First-principles data

Cu4Al2InBS8 (C2) was studied in DFT (r2SCAN), where its unit-cell edge length a equals 7.422 angstrom, its b-axis length equals 10.34 angstrom, its c equals 7.454 angstrom, its density equals 4.008 g cm⁻³, its average distance from each atom to its closest neighbor equals 2.183 angstrom and its β (conventional cell) equals 90.27 degrees.
Pb3Si13 (R3m) was studied in DFT (r2SCAN), where its unit-cell edge length a equals 4.022 angstrom, its c equals 79.65 angstrom, its density equals 4.405 g cm⁻³, its average distance from each atom to its closest neighbor equals 2.402 angstrom, its minimum distance from Pb to its nearest neighbors equals 2.564 angstrom and its d_max from Pb to its first coordination shell equals 2.663 angstrom.
Within DFT (r2SCAN), lutetium hafnate (Lu2Hf2O7) (C2/m) is found to have a unit-cell edge length a of 6.794 angstrom, a b-axis length of 9.331 angstrom, a c of 5.502 angstrom, a density of 7.919 g cm⁻³, an average distance from each atom to its closest neighbor of 1.999 angstrom and a β (conventional cell) of 100.0 degrees. As measured, Lu2Hf2O7 (defect-fluorite, Fm-3m) has a density of 9.95 g/cm³.
Within DFT (r2SCAN), lead metastannate (PbSnO3) (R-3) (+1.5% uniaxial strain parallel to [1-100]) is found to have a unit-cell edge length a of 5.504 angstrom, a c of 19.79 angstrom, a density of 7.246 g cm⁻³, an average distance from each atom to its closest neighbor of 2.111 angstrom, a minimum distance from Pb to its nearest neighbors of 2.270 angstrom and a d_max from Pb to its first coordination shell of 2.280 angstrom. Measurements on unstrained PbSnO3 (phase not stated) find a density of 8.1 g/cm³.
C6H5NO3 (P2_1/m) (under 1 GPa pressure) was studied in HSE06+D3, where its unit-cell edge length a equals 6.690 angstrom, its b-axis length equals 5.860 angstrom, its c equals 7.698 angstrom, its density equals 1.662 g cm⁻³ and its average distance from each atom to its closest neighbor equals 1.143 angstrom.
Within r²SCAN+D3(BJ), TaCoTe2 (P2_1/c) (under 6 GPa pressure) is found to have a unit-cell edge length a of 7.826 angstrom, a b-axis length of 6.122 angstrom, a c of 7.575 angstrom, a density of 10.24 g cm⁻³, an average distance from each atom to its closest neighbor of 2.505 angstrom and a minimum distance from Co to its nearest neighbors of 2.473 angstrom. When TaCoTe2 (P21/c) is measured, a = 8.152, b = 6.265, c = 7.795 Å (298 K, powder X-ray diffraction, on the paper's own axes).
ZrMnO4 (P21/c) was studied in DFT (r2SCAN), where its unit-cell edge length a equals 5.505 angstrom, its b-axis length equals 4.674 angstrom, its c equals 5.503 angstrom, its density equals 5.306 g cm⁻³, its average distance from each atom to its closest neighbor equals 1.923 angstrom and its β (conventional cell) equals 111.7 degrees.
ScSbSe3 (P2_1/m) was studied in HSE06+D3, where its unit-cell edge length a equals 6.988 angstrom, its b-axis length equals 3.880 angstrom, its c equals 9.801 angstrom, its density equals 5.044 g cm⁻³, its average distance from each atom to its closest neighbor equals 2.667 angstrom and its β (conventional cell) equals 89.78 degrees.
BaAg2GeSe3S (Cm) was studied in DFT (r2SCAN), where its unit-cell edge length a equals 8.356 angstrom, its b-axis length equals 10.04 angstrom, its c equals 6.469 angstrom, its density equals 5.528 g cm⁻³, its average distance from each atom to its closest neighbor equals 2.508 angstrom and its β (conventional cell) equals 129.7 degrees.
Cs2SnPbSe6 (P1) (+1% biaxial strain in the (001) plane) was studied in DFT (r2SCAN), where its unit-cell edge length a equals 7.354 angstrom, its b-axis length equals 7.627 angstrom, its c equals 8.134 angstrom, its density equals 4.766 g cm⁻³, its average distance from each atom to its closest neighbor equals 2.776 angstrom and its minimum distance from Se to its nearest neighbors equals 2.388 angstrom.
Within DFT (r2SCAN), SnGa4S7 (Pc) (ε_biax = +1% in the (001) plane) is found to have a unit-cell edge length a of 7.377 angstrom, a b-axis length of 6.473 angstrom, a c of 12.48 angstrom, a density of 3.620 g cm⁻³, an average distance from each atom to its closest neighbor of 2.299 angstrom and a minimum distance from Ga to its nearest neighbors of 2.221 angstrom. Measurements on SnGa4S7 (Pc) find a = 7.269, b = 6.361, c = 12.408 Å (293 K, X-ray diffraction, on the paper's own axes). Measurements on unstrained SnGa4S7 (monoclinic, Pc) find a density of 3.757 g/cm³ (calculated from X-ray cell).
Within DFT (r2SCAN), Sr2ZrBiO6 (P2_1/c) (+1.5% uniaxial strain parallel to [010]) is found to have a unit-cell edge length a of 5.843 angstrom, a b-axis length of 6.090 angstrom, a c of 10.19 angstrom, a density of 6.389 g cm⁻³, an average distance from each atom to its closest neighbor of 2.197 angstrom and a minimum distance from Sr to its nearest neighbors of 2.507 angstrom.
BiSb3S2Se2Te2 (Pm) was studied in HSE06+D3, where its unit-cell edge length a equals 7.059 angstrom, its b-axis length equals 4.070 angstrom, its c equals 10.43 angstrom, its density equals 6.034 g cm⁻³, its average distance from each atom to its closest neighbor equals 2.767 angstrom and its β (conventional cell) equals 105.1 degrees.
EuGe2-type barium disilicide (ε_biax = +1.5% in the (11-20) plane) was studied in DFT (r2SCAN), where its unit-cell edge length a equals 4.092 angstrom, its c equals 5.456 angstrom, its density equals 4.105 g cm⁻³, its average distance from each atom to its closest neighbor equals 2.741 angstrom, its minimum distance from Ba to its nearest neighbors equals 3.329 angstrom and its d_max from Ba to its first coordination shell equals 3.359 angstrom. Experiment gives BaSi2 (high-pressure form, EuGe2 type, P-3m1) a density of 4.26 g/cm³. Experiment gives unstrained BaSi2 (P-3m1) a = 4.047, c = 5.33 Å (experimental value quoted from Evers).
Rh5Al3 (Cmmm) was studied in DFT (r2SCAN), where its unit-cell edge length a equals 6.374 angstrom, its b-axis length equals 8.288 angstrom, its c equals 4.094 angstrom, its density equals 9.145 g cm⁻³, its average distance from each atom to its closest neighbor equals 2.562 angstrom and its minimum distance from Rh to its nearest neighbors equals 2.500 angstrom.
Within DFT (r2SCAN), Sn4GeSiC2 (Pm) (+1.5% uniaxial strain parallel to [100]) is found to have a unit-cell edge length a of 6.538 angstrom, a b-axis length of 3.920 angstrom, a c of 7.068 angstrom, a density of 5.496 g cm⁻³, an average distance from each atom to its closest neighbor of 2.143 angstrom and a minimum distance from Sn to its nearest neighbors of 2.269 angstrom.
YbLa2O4I (P4/mmm) was studied in hybrid DFT (HSE06), where its unit-cell edge length a equals 4.008 angstrom, its c equals 9.703 angstrom, its density equals 6.836 g cm⁻³, its average distance from each atom to its closest neighbor equals 2.468 angstrom, its minimum distance from I to its nearest neighbors equals 3.764 angstrom and its d_max from I to its first coordination shell equals 4.058 angstrom.
BaNbS3 (Pm-3m) was studied in DFT (r2SCAN), where its unit-cell edge length a equals 4.877 angstrom, its density equals 4.673 g cm⁻³, its average distance from each atom to its closest neighbor equals 2.641 angstrom, its minimum distance from S to its nearest neighbors equals 2.439 angstrom and its d_max from S to its first coordination shell equals 2.439 angstrom.
Within HSE06+D3, W2MoSe6 (P-6m2) is found to have a unit-cell edge length a of 3.265 angstrom, a c of 20.27 angstrom, a density of 8.321 g cm⁻³, an average distance from each atom to its closest neighbor of 2.512 angstrom, a minimum distance from W to its nearest neighbors of 2.514 angstrom and a d_max from W to its first coordination shell of 2.514 angstrom.
C16H8N2 (P-1) (under 2 GPa pressure) was studied in HSE06+D3, where its unit-cell edge length a equals 3.633 angstrom, its b-axis length equals 8.062 angstrom, its c equals 8.808 angstrom, its density equals 1.567 g cm⁻³, its average distance from each atom to its closest neighbor equals 1.166 angstrom and its minimum distance from N to its nearest neighbors equals 1.156 angstrom. When C16H8N2 (P-1) is measured, a = 3.798, b = 8.391, c = 9.099 Å (103 K, X-ray diffraction, on the paper's own axes).
A sheet of TiSn3Se8 (+0.75% uniaxial strain in its plane, at right angles to a shortest lattice vector) was studied in hybrid DFT (HSE06), where its unit-cell edge length a equals 3.752 angstrom, its b-axis length equals 13.22 angstrom, its average distance from each atom to its closest neighbor equals 2.646 angstrom, its thickness between the outermost atoms equals 3.155 angstrom, its minimum distance from Ti to its nearest neighbors equals 2.586 angstrom and its d_max from Ti to its first coordination shell equals 2.609 angstrom.
Within r²SCAN+D3(BJ), C6H16Al2Cl4N2 (P-1) is found to have a unit-cell edge length a of 6.702 angstrom, a b-axis length of 7.271 angstrom, a c of 8.035 angstrom, a density of 1.544 g cm⁻³, an average distance from each atom to its closest neighbor of 1.310 angstrom and a minimum distance from Cl to its nearest neighbors of 2.117 angstrom.
ThSi2-type plutonium disilicide was studied in DFT-PBEsol (remark: not the ground state), where its unit-cell edge length a equals 3.937 angstrom, its c equals 14.00 angstrom, its density equals 9.189 g cm⁻³ and its average distance from each atom to its closest neighbor equals 2.538 angstrom. In experiments on PuSi2 (I41/amd), a = 3.967, c = 13.72 Å (diffraction) and the density is 9.12 g/cm³ (α, tetragonal, theoretical density).
Within DFT-PBEsol, CsNa2VSe4 (I-42m) is found to have a unit-cell edge length a of 7.455 angstrom, a c of 8.898 angstrom, a density of 3.665 g cm⁻³ and an average distance from each atom to its closest neighbor of 2.602 angstrom.